Calculated properties

With GFN1-xTB (tight binding), we obtain for InN (space group F-43m) a compression modulus of 77 GPa. Measurements on InN (wurtzite, P63mc) find a bulk modulus of 144 GPa (X-ray diffraction).
With DFT (PBEsol), we obtain for Ta (space group Im-3m) a compression modulus of 209 GPa. In the lab, it shows a bulk modulus of 191.6 GPa (single crystal, resonant ultrasound spectroscopy).
Calculations on antifluorite Mg2Sn with vdW-DF-cx yield a compression modulus of 43 GPa. In the lab, Mg2Sn (Fm-3m) shows a bulk modulus of 41.3 GPa (single crystal, from measured single-crystal elastic constants).
Calculations on In2GaN3 (space group I4/mmm) (constrained to the Sc2GaN3 lattice) with PET-OMat-S (machine-learned potential) yield a compression modulus of 251 GPa.
Calculations on HfSn3Se8 (space group R-3m) with MACE-MPA-0 (machine-learned potential) yield a compression modulus of 28 GPa.
With PBE+D3(BJ), we obtain for 4H-GaSe a compression modulus of 31 GPa. Measurements on GaSe (P-6m2) find a bulk modulus of 28.6 GPa (the Reuss average, which is a lower bound, from measured elastic constants).
Calculations on Al5GaP6 (space group P31m) (constrained to the Al5GaAs6 lattice) with PET-MAD-S 1.6 (machine-learned potential) yield a compression modulus of 53 GPa.
With DFT (PBE), we obtain for Ge a compression modulus of 60 GPa. Measurements on it find a bulk modulus of 77 GPa (diamond structure, single crystal).
With PET-OMat-S (machine-learned potential), we obtain for In3AlPSb3 (space group R3m) a compression modulus of 52 GPa.
With PET-OMAD-S (machine-learned potential), we obtain for Sc4AlGaN6 (space group C2) a compression modulus of 213 GPa.
Calculations on ScPtSn2 (space group P4/mmm) with MACE-MPA-0 (machine-learned potential) yield a compression modulus of 90 GPa.
Calculations on LaGa2N3 (space group P-3m1) with DFT (PBEsol) yield a compression modulus of 162 GPa.
With MACE-MPA-0 (machine-learned potential), we obtain for Ba2ZrNbO6 (space group Fm-3m) a compression modulus of 150 GPa.
With PET-MAD-S 1.6+D3(BJ) (machine-learned potential), we obtain for ordered AlSe0.5S0.5 (space group P-6m2) a compression modulus of 25 GPa.
With DFT (PBE), we obtain for Li3Zn (space group Fm-3m) a compression modulus of 24 GPa.
With DFT-LDA, we obtain for SnSSe (space group P-3m1) a compression modulus of 40 GPa.
Calculations on Ga3ScO6 (space group R3) with SevenNet-l3i5 (machine-learned potential) yield a compression modulus of 183 GPa.
With PET-OMAD-S (machine-learned potential), we obtain for Ta2MoTiSi4 (space group Pmm2) a compression modulus of 177 GPa.
With DFT (PBE), we obtain for LiTaRu2 (space group Fm-3m) a compression modulus of 192 GPa.
With DFT (PBE), we obtain for Cd4Hg2STe5 (space group P3m1) a compression modulus of 36 GPa.
With SevenNet-l3i5 (machine-learned potential), we obtain for L12 Pd3Pt (space group Pm-3m) a compression modulus of 189 GPa.
With DFT-LDA, we obtain for SnSi7 (space group Pm) a compression modulus of 87 GPa.
Calculations on TmSc (space group P-6m2) with MACE-MPA-0 (machine-learned potential) yield a compression modulus of 44 GPa.
With PET-OMAD-S (machine-learned potential), we obtain for LuAlSn (space group Imma) a compression modulus of 71 GPa.